crystal  space group  case  method  remark  result  observed
LiBaBi  P-6m2  -  DFT (PBEsol)  -  ΔEf -0.81 eV/atom  -
HfCo2  Fd-3m  -  DFT (PBEsol)  -  D(E) averaged from about 0.2 eV below to about 0.2 eV above EF 1.325 states/eV per atom; spin polarization ratio near the Fermi energy -0.04 %; largest atomic spin magnetic moment 0.234 Bohr magnetons  -
In2Al2GaSb5  C2  -  PET-OMat-S (machine-learned potential)  without LO-TO splitting  ω_max(Γ) 290 cm⁻¹  -
ordered W0.5Mo0.5N  P3m1  at 6 GPa  DFT (PBEsol)  -  D(E) averaged from about 0.2 eV below to about 0.2 eV above EF 0.330 states/eV per atom  -
Mg4OSe3  R3m  -  hybrid DFT (HSE06)  -  computed Eg 2.33 eV  -
WMoS3Se  P3m1  +1% biaxial strain in the (0001) plane  GFN1-xTB (tight binding)  -  hole effective mass (harmonic mean over directions) 0.626 m_0; strain energy 2.218 meV/atom; mean in-plane normal stress in the tension-positive convention 1.964 GPa  -
NbCrCN  P3m1  on the lattice of NbMoCN  DFT (r2SCAN)  doubtful  D(E) averaged from about 0.2 eV below to about 0.2 eV above EF 0.518 states/eV per atom; ⟨vF⟩ 2.297 10⁵ m/s  -
A15 Ta3Sn  -  -  DFT (PBE)  -  mean atomic volume 18.8 Å3/atom  volume = 18.36 Å³/atom (diffraction)